Simulation summary

Formula, Space group, System, experiment, Theory, Remark, Result
hexagonal Al₂PCl, P6̄m2, lattice parameters set to Ga₂PCl values, -, GLLB-SC, -, computed direct band gap 1.552 eV
tetragonal RbZn₄As₃, P4/mmm, +1.6% strain applied along the [110] axis, -, DFT-PBEsol, -, average strain perpendicular to the loading direction -0.574 %
rhombohedral AgAl, R3̄m, -, volume = 17.18 Å³/atom (diffraction), CHGNet 0.3.0 (machine-learned potential), -, mean atomic volume 17.1 Å^3/atom
TlAlSb2, P-4m2, -, -, MACE-MPA-0+D3(BJ) (machine-learned potential), -, Voigt–Reuss–Hill shear modulus 16.68 GPa; Hill-averaged Young's modulus 45.16 GPa; stiffness matrix element C11 79.82 GPa; stiffness matrix element C12 31.63 GPa; stiffness matrix element C13 44.36 GPa; stiffness matrix element C33 63.70 GPa
trigonal CSi₃O₈, P3m1, -, -, DFT-PBEsol, -, density ρ 2.041 g/cm^3; average nearest-neighbour interatomic distance 1.502 Å; a-axis lattice constant 5.046 Å; lattice parameter c 8.275 Å; average distance from the C site to its 4 nearest neighbors 1.392 Å
orthorhombic FePt₂Cu, Pmmm, +2% strain applied along the [010] axis, -, DFT-PBE, -, "near-Fermi-level density of states (DOS, window half-width ≈ 0.4 eV) 0.675 states/eV per atom; highest spin magnetic moment among all atomic sites 3.176 μB"
tetragonal CoPtPd₂Ni₄, P4mm, -, -, PET-OMat-S (machine-learned potential), -, lowest zone-center optical phonon frequency (negative if imaginary) 104.7 cm^-1
orthorhombic AuCu₃Sn₄, Pmma, +1% biaxial strain parallel to (001), -, DFT-r2SCAN, -, mean atomic volume 20.1 Å^3/atom
Al5PAs4, I-4, "-4.5% biaxial strain in the (001) plane, other dimensions held", -, PET-OMat-S+D3(BJ) (machine-learned potential), -, ΔE vs. the undeformed cell 52.38 meV atom⁻¹; direction-averaged in-plane stress σip (positive for tension) -9.204 GPa
hcp Mg, P6₃/mmc, under 4 GPa pressure, Mg (P63/mmc) at ambient pressure: volume = 23.79 Å³/atom (diffraction), MACE-MPA-0 (machine-learned potential), -, mean atomic volume 20.9 Å^3/atom
orthorhombic TaGe₂, Pnma, -, TaGe2 (P6222): volume = 15.79 Å³/atom (diffraction), DFT-PBE, -, mean atomic volume 17.2 Å^3/atom
anatase-type SnO₂, I4₁/amd, under 9 GPa pressure, -, DFT-r2SCAN, doubtful, directionally averaged hole effective mass (harmonic mean) 2.964 m₀
orthorhombic TiZrO₄, Pmmn, -, "TiZrO4 (alloy, Pbcn): formation enthalpy = -2024 kJ/mol (298.15 K, oxide-melt solution calorimetry)", DFT (LDA), -, E_f -3.54 eV/atom
tetragonal Sr₂TiMoO₆, I4/m, "uniaxial strain ∥ [100]: -4.5%, transverse dimensions constant", -, DFT-PBE, -, "near-Fermi-level density of states (DOS, window half-width ≈ 0.2 eV) 0.331 states/eV per atom; longitudinal stress in uniaxial tension (+) or compression (−) -14.05 GPa; spin polarization near the Fermi level 7.30 %"
tetragonal SnPb₄SSe₄, I4mm, -, -, rev-vdW-DF2, doubtful: the gap is so narrow that the bands may be crossed or inverted, computed Eg 0.05 eV
Ge3Si3N8, R3, -, -, MACE-MPA-0 (machine-learned potential), without LO-TO splitting, highest phonon wavenumber at q = 0 (without LO–TO splitting) 877 cm^-1
orthorhombic FePtPd₆, Cmcm, -, -, EAM (force field), -, mean atomic volume 14.3 Å^3/atom
TaNbP2, Pc, Pc order with 38% unlike pairs, -, PET-OMat-S (machine-learned potential), -, mean atomic volume 16.0 Å^3/atom
Nb3CN2, Pmmm, -, -, DFT-PBE, -, density ρ 8.045 g/cm^3; average nearest-neighbour interatomic distance 2.200 Å; a-axis lattice constant 3.138 Å; b-axis lattice constant 4.443 Å; lattice parameter c 9.439 Å
Pd4Au3Ag2Sn3, P-3m1, -1.2% biaxial strain in the (11-20) plane, -, PET-OMat-S (machine-learned potential), -, mean atomic volume 17.9 Å^3/atom
cubic AgO₂, Fd3̄m, -, -, vdW-DF2, -, mean atomic volume 16.9 Å^3/atom
orthorhombic Sr₂ZnBi₂, Ibam, -, -, PET-MAD-S 1.6 (machine-learned potential), -, E_f -0.87 eV/atom
orthorhombic ScTaO₄, Cmc2₁, under 6 GPa pressure, -, DFT-PBEsol, -, a-axis lattice constant 3.710 Å; b-axis lattice constant 15.13 Å; lattice parameter c 5.117 Å; density ρ 6.704 g/cm^3; average nearest-neighbour interatomic distance 1.939 Å
HfO2, Pca21, -, HfO2 (phase not stated): smallest direct gap = 5.9 eV, HSE06@PBE, -, computed direct band gap 6.520 eV
thortveitite-type In₂Ge₂O₇, C2/m, under 2.5 GPa pressure, -, DFT-PBE, -, distance from indium to the furthest atom in its first coordination sphere 2.240 Å; ΔV/V -1.875 %
Al2PAs, Cm, at 6 GPa, -, DFT-PBE, -, computed Eg 1.36 eV
orthorhombic V₆BC₃, Amm2, -, -, DFT-PBEsol, -, "near-Fermi-level density of states (DOS, window half-width ≈ 0.2 eV) 0.500 states/eV per atom"
monoclinic RbLaHfZrO₆, Cm, -, -, DFT-PBE, -, mean atomic volume 14.5 Å^3/atom
rhombohedral Fe₂PBr, R3̄m, under 3 GPa pressure, -, revTPSS, -, magnetization M 0.49 Bohr magnetons per atom
LuGaO3, P63/mmc, -, -, DFT-PBE, -, computed Eg 2.42 eV
monoclinic Cu₂ScAlO₄, C2/m, -, -, MACE-MPA-0 (machine-learned potential), -, Voigt–Reuss–Hill shear modulus 59.13 GPa; Hill-averaged Young's modulus 156.7 GPa; Poisson's ratio (Voigt–Reuss–Hill average) 0.325; longitudinal acoustic velocity (polycrystalline average) 6.987 km s⁻¹; transverse elastic wave velocity in the polycrystal 3.557 km s⁻¹; θD^el 523.0 K
monoclinic CoNiAl₂, P2₁, under 9 GPa pressure, -, DFT-r2SCAN, -, a-axis lattice constant 4.494 Å; b-axis lattice constant 4.490 Å; lattice parameter c 4.501 Å; density ρ 6.274 g/cm^3; average nearest-neighbour interatomic distance 2.341 Å; minimum first-shell distance around Al 2.326 Å